Computed values

Zn2SiSe4 (space group Fd-3m) (at the lattice parameters of Ni2SiSe4) was studied in hybrid DFT (HSE06), where its computed direct gap Eg,dir equals 0.837 eV.
Au5NiAs (space group P4/mmm) was studied in r2SCAN+rVV10, where its computed Eg equals 0.0 eV.
Within PET-MAD-S 1.6 (machine-learned potential), CuAgAl2Te4 (space group Ama2) is found to have a Hill-averaged shear modulus GH of 16.42 GPa, a VRH Young's modulus of 44.15 GPa, a highest zone-center phonon frequency of the computed cell of 354.2 cm-1, an energy difference ΔE with respect to the I-4 ordered configuration of 60.99 meV atom⁻¹, an isotropic Poisson ratio (VRH) of 0.345 and a polycrystalline longitudinal sound velocity of 3.645 km s⁻¹.
Within PET-OMat-S+D3(BJ) (machine-learned potential), C6H6N4O2 (space group P-1) is found to have an atomic volume of 9 Å3/atom. Experiment gives it a volume of 9.31 Å³/atom (153 K, diffraction).
Within PET-MAD-S 1.6+D3(BJ) (machine-learned potential), Ba2La2Cu2Se3S3 (space group Pm) (+3% biaxial strain in the (001) plane) is found to have a strain-induced change in total energy of 14.33 meV atom⁻¹ and an avg. in-plane stress (+ = tension) of 2.631 GPa.
AsSb5 (space group Cm) (-0.8% biaxial strain in the (001) plane) was studied in r2SCAN+D3(BJ), where its atomic volume equals 31 Å3/atom.
SnBi2ZrO6 (space group R3) was studied in DFT (r2SCAN), where its harmonic mean of the directional hole effective masses equals 0.783 m_0.
Sr2CaGa2As4 (space group C2/m) (-3.6% isotropic strain within the (001) plane) was studied in MACE-MPA-0 (machine-learned potential), where its atomic volume equals 25 Å3/atom.
Hf3NbC3N (space group Amm2) was studied in DFT-LDA, where its DOS within ~0.2 eV of EF equals 0.278 states/eV per atom.
C4H4Cl2 (space group P-1) (at p = 4.5 GPa) was studied in GW (G0W0@HSE06), where its computed Eg equals 4.6 eV.
Within DFT (PBEsol), Sc4ZrAg5 (space group P4/mmm) is found to have a wavenumber of the lowest-lying optical phonon at the Brillouin zone centre (negative if imaginary) of 49.72 cm-1.
Within EAM (force field), Ti2CuAl (space group P21/m) ([100] axis strained uniaxially by -1.2%) (remark: doubtful: it relaxed to a cell whose proportions differ from the given one's by over 8%) is found to have a strain-induced change in total energy of 0.176 meV atom⁻¹ and a uniaxial normal stress (compression negative) of -0.323 GPa.
FePtNi4 (space group C2/m) was studied in MACE-MPA-0 (machine-learned potential), where its Hill-averaged shear modulus GH equals 92.52 GPa, its VRH Young's modulus equals 242.3 GPa, its isotropic Poisson ratio (VRH) equals 0.309, its polycrystalline longitudinal sound velocity equals 5.463 km s⁻¹, its transverse elastic wave velocity in the polycrystal equals 2.870 km s⁻¹ and its elastic Debye temperature θD equals 417.8 K.
Within MACE-MPA-0 (machine-learned potential), Mo3Ir2Cu3 (space group R32) is found to have a ΔHf of 0.1 eV atom⁻¹.
H4MnO2Cl2 (space group C2/m) ([001] axis strained uniaxially by -1.5%) was studied in mBJ (remark: not the ground state; doubtful), where its harmonic mean of the directional hole effective masses equals 2.586 m_0.
Within DFT (PBEsol), β-tellurium trioxide ([1-100], [11-20] shear strain component = +4.5%) is found to have a computed Eg of 1.3 eV. Experiment gives unstrained TeO3 (VF3-type rhombohedral (phase I, beta-TeO3), R-3c) a band gap of 3.25 eV (powder).